First-principles data

Co₆GeSi₅ [Pmm2]
functional: AM05
remark: doubtful: it includes the strain energy of another functional's geometry
energy of formation: -0.49 eV per atom

YLaAl2O6 [R3]
functional: MACE-MPA-0 (machine-learned potential)
energy of formation: -3.22 eV per atom

SiCO4 [P2]
functional: WC
remark: doubtful: it includes the strain energy of another functional's geometry
energy of formation: -1.80 eV per atom

Li₂Sr₂Mg₂O₅ [P3̄m1]
functional: MACE-MPA-0 (machine-learned potential)
energy of formation: -2.46 eV per atom

Ti5NbO10 [Amm2]
functional: r²SCAN
energy of formation: -3.07 eV per atom

Pb₄IBr₇ [Cm]
functional: AM05
energy of formation: -0.98 eV per atom

cubic PbTiO₃ [Pm3̄m]
functional: revTPSS
remark: doubtful: it includes the strain energy of another functional's geometry
energy of formation: -2.33 eV per atom
expt.: PbTiO3 (P4mm): formation enthalpy = -1194 kJ/mol (298 K, Kubaschewski's thermochemical tables)

WVO₄ [P6̄m2]
functional: r²SCAN
remark: doubtful: it includes the strain energy of another functional's geometry
energy of formation: -2.16 eV per atom

TiCuAs [P6₃/mmc]
functional: GGA-PBEsol
energy of formation: -0.41 eV per atom

rock-salt InP [Fm-3m]
functional: GGA-PBEsol
energy of formation: -0.03 eV per atom
expt.: InP (cubic, F-43m): formation enthalpy = -85 kJ/mol, or -0.44 eV/atom

TaNbN₂ [P6̄]
functional: r2SCAN+SOC
remark: doubtful: it includes the strain energy of another functional's geometry
energy of formation: -1.34 eV per atom

GaAlNAs [P3m1]
functional: LDA
energy of formation: -0.39 eV per atom